Calculated properties

Ti3WCN (Imm2), (010) surface, 8.6 Å film by PBE -> surface energy 1.99 J/m2
Au (Fm-3m) by PBEsol -> volume 17.3 Å³/atom [experiment: volume 16.96 Å³/atom (diffraction)]
hexagonal ZnS (11-20), thickness t = 7.7 Å by HSE06@PBE -> theoretical band gap 3.76 eV [experiment: bulk ZnS (2H, P63mc): band gap 3.91 eV (2 K, gap at Gamma)]
monoclinic Ag<sub>2</sub>CO<sub>3</sub> (001), thickness t = 9.8 Å by HSE06@PBE -> ionization potential 7.29 eV
sodium telluride (Na<sub>2</sub>Te) (Fm-3m) by PBE -> theoretical widest gap near the Fermi level 2.062 eV, theoretical gap between filled and empty levels 2.062 eV
Al1 B1 N2 (11-20) (R3m), thickness t = 4.3 Å by PET-OMAD-S (machine-learned potential) -> surface energy 1.69 J/m2
magnesium aluminum silicide (MgAl<sub>2</sub>Si<sub>2</sub>) (P-3m1), (11-20) surface, thickness t = 6.1 Å by PBEsol -> mean distance to the nearest neighbour 2.546 Å, distance between the film's outermost nuclei 4.544 Å, shortest distance between two atoms 2.480 Å
wurtzite MgO (10-10), thickness t = 14.3 Å by PBEsol -> electron affinity 2.59 eV [experiment: MgO (Fm-3m): electron affinity 0.85 eV]
B20 NiSi (P213), (001) surface, 4.5 Å film by PBE -> surface energy 0.93 J/m2
sodium platinum hydride (Na<sub>2</sub>PtH<sub>6</sub>) (Fm-3m) by PBEsol -> formation energy -0.41 eV/atom
gallium nitride (GaN), (110) slab, ~10 Å thick by r2SCAN+D3(BJ) -> ionization potential 5.94 eV
C1 Si3 (11-20) (P3m1), thickness t = 3.4 Å by PBE -> ionization potential 4.60 eV